Computed values

Within DFT (PBE), ZnSiN2 in P-6m2 is found to have a C44 of 110.9 GPa, a Poisson's ratio (Voigt–Reuss–Hill average) of 0.354, an aggregate compressional wave velocity V$_P$ of 7.299 km s⁻¹, a polycrystalline transverse sound velocity of 3.470 km s⁻¹ and a θ$_D$ from the mean sound velocity of 532.1 K. LaYO3 in P3m1 (+2.4% uniaxial strain along [1-100]) was studied in DFT (PBEsol), where its calculated direct gap E$_g$,dir equals 4.293 eV. HfTi$_2$N$_3$ in C2/m (-3% isotropic strain within the (001) plane) was studied in DFT (PBEsol), where its largest Ti–ligand distance in the first coordination shell equals 2.149 Å and its lattice strain perpendicular to the (001) planes equals 2.106 %. Within GFN1-xTB (tight binding), ordered In$_{0.75}$Al$_{0.25}$N in Pm is found to have a V/N of 16.0 Å³/atom. Within PW91, NbMoS$_3$ in P2$_1$/m (+1.5% [001]/[010] shear strain) is found to have a density of electronic states g(E) within roughly 0.2 eV on either side of the Fermi level of 0.353 states/eV per atom. Within DFT (r2SCAN), hexagonal CdTe is found to have a V/N of 35.3 Å³/atom. Experimentally, CdTe (F-43m) has a volume of 34.01 Å³/atom (diffraction). Within PET-MAD-S 1.6 (machine-learned potential), Mg6SeTe5 in Cm is found to have a V/N of 32.4 Å³/atom. CuInW$_2$O$_8$ in C2/c ((001) biaxial strain, ε$_∥$ = +1%, ε$_⊥$ = 0) was studied in PET-OMAD-S (machine-learned potential), where its energy relative to the unstrained structure equals 1.680 meV per atom and its half-trace of the in-plane stress tensor (compression negative) equals 2.314 GPa. A sheet of HfSnSe2Te2 was studied in DFT (PBE), where its density of electronic states g(E) within roughly 0.2 eV on either side of the Fermi level equals 0.272 states/eV per atom. Within PBE+U, LiFe2IO6 in P-31m is found to have a V/N of 11.1 Å³/atom. Within PBE0@PBE, BiGaS$_3$ in P2$_1$/m (using the BiInS$_3$ cell parameters) is found to have a calculated E$_g$ of 2.26 eV. Ge5SiN8 in I-4 was studied in PBE0@PBE, where its calculated E$_g$ equals 4.46 eV. Within AM05, rutile-type SiO$_2$ is found to have a V/N of 7.9 Å³/atom. Experiment gives it a volume of 7.75 Å³/atom (diffraction). Within PET-OMat-S (machine-learned potential), Re3Mn3In2C2 in P-4m2 (remark: not the ground state) is found to have a compression modulus of 146 GPa. WMo$_3$Se$_2$Te$_6$ in P3m1 was studied in vdW-DF-C09, where its m$_h$* (harmonic average over directions) equals 1.512 m₀. Within MACE-MPA-0 (machine-learned potential), Rb$_2$Zn$_3$N$_2$Te in P6/mmm (remark: without LO-TO splitting) is found to have a highest Γ-point phonon frequency of 705 1/cm. ScAl$_3$C$_3$ in P6$_3$/mmc (+1.5% isotropic strain within the (0001) plane) was studied in PET-OMAD-S (machine-learned potential), where its V/N equals 11.8 Å³/atom. Experiment gives unstrained ScAl3C3 (P63/mmc) a volume of 11.68 Å³/atom (diffraction). Y2BiP3 in P-6m2 (on the lattice of Y2TlP3) was studied in RPBE, where its calculated E$_g$ equals 0.00 eV. YInN2 in P21/m (+3% biaxial strain in the (010) plane, other dimensions held) was studied in HSE06@PBE, where its calculated direct gap E$_g$,dir equals 1.162 eV. hcp Mo was studied in MS2, where its density of electronic states g(E) within roughly 0.2 eV on either side of the Fermi level equals 1.210 states/eV per atom and its average band velocity magnitude at E$_F$ equals 5.365 10⁵ m/s. Within GW (G₀W₀@PBE), 1T-HfS2 in P-3m1 is found to have a calculated direct gap E$_g$,dir of 2.698 eV. Ti$_3$PtSi$_4$ in Pm (-0.8% isotropic strain within the (001) plane) was studied in DFT (PBEsol), where its V/N equals 14.5 Å³/atom. HfPtSi in F-43m (+3% uniaxial strain along [001], other dimensions held) was studied in DFT (PBE), where its energy relative to the unstrained structure equals 11.03 meV per atom and its uniaxial stress σ (positive in tension) equals 6.142 GPa. A free-standing 2D crystal of MoTe$_2$ was studied in AM05, where its electron affinity equals 3.65 eV. ordered Ge$_{0.5625}$Si$_{0.4375}$ in P3m1 was studied in MACE-MPA-0 (machine-learned potential), where its V/N equals 22.1 Å³/atom. A free-standing 2D crystal of BiInSe$_3$ (in-plane ε$_{xx}$ = ε$_{yy}$ = -0.8%) was studied in HSE06@PBE (remark: doubtful), where its IP equals 6.55 eV. Within DFT (PBE), PbAs$_2$Ta$_2$O$_9$ in I4/mmm is found to have an E$_{form}$ of -1.86 eV/atom. Within LAK, In$_2$AlNSb$_2$ in I$\bar{4}$m2 (-3% isotropic strain within the (001) plane) is found to have a half-trace of the in-plane stress tensor (compression negative) of -2.446 GPa. Within MACE-MPA-0 (machine-learned potential), Cd2SnCuO4 in P4mm (remark: doubtful: it relaxed to a cell whose proportions differ from the given one's by over 8%) is found to have a min. optical phonon freq. at Γ (imag. as negative) of -35.00 1/cm. Within SevenNet-0 (machine-learned potential), GeSiCSn in R3m (remark: doubtful: it includes the strain energy of another functional's geometry) is found to have an E$_{form}$ of 0.25 eV/atom. In$_2$Ga$_3$P$_2$As$_3$ in Imm2 (under uniaxial strain of -4.5% in the [001] direction) was studied in DFT (LDA) (remark: doubtful: the gap is so narrow that the bands may be inverted), where its CBM effective mass equals 0.02 m₀. CaB$_2$PtO$_6$ in R$\bar{3}$ was studied in SCAN, where its V/N equals 10.6 Å³/atom.